DFT results

[WC] rhombohedral MgHgO2 (space group R-3m): theoretical smallest direct gap = 2.382 eV
[r²SCAN] hexagonal YP2 (space group P6/mmm): formation energy = -0.81 eV/atom
[PET-MAD-S 1.6 (machine-learned potential)] rhombohedral HgInPTe (space group R3m): shear modulus (Hill average) = 21.51 GPa, Young's modulus (Hill average) = 56.77 GPa, elastic constant C11 = 82.96 GPa, elastic constant C12 = 35.35 GPa, elastic constant C13 = 33.00 GPa, elastic constant C33 = 105.3 GPa
[r²SCAN] LiGaCl4 (space group I-4) (remark: doubtful: two programs disagree under PBEsol): volume = 26.5 Å³/atom
[HISS] tetragonal LuScIn (space group P4/nmm): density of states within about 0.2 eV of the Fermi level = 0.630 states/eV per atom
[r²SCAN] monoclinic ZrCu2 (space group P2_1/m), in the ZrGe2 lattice: lowest optical phonon at the zone centre (negative if imaginary) = 34.76 cm⁻¹
[EAM (force field)] tetragonal WCo3Al2 (space group P4/mmm), +1.5% isotropic strain within the (001) plane (remark: doubtful: it relaxed to a cell whose proportions differ from the given one's by over 8%): energy relative to the unstrained cell = 0.962 meV/atom, mean in-plane stress, positive in tension = 0.746 GPa
[HSE06+D3] cubic nitrogen dioxide (NO2) (space group Im-3), under an applied pressure of 1 GPa (remark: without LO-TO splitting): highest zone-center phonon frequency = 1941 cm-1; vs experiment: NO2 (Im-3) at ambient pressure: highest zone-centre phonon = 1724 cm⁻¹ (Raman)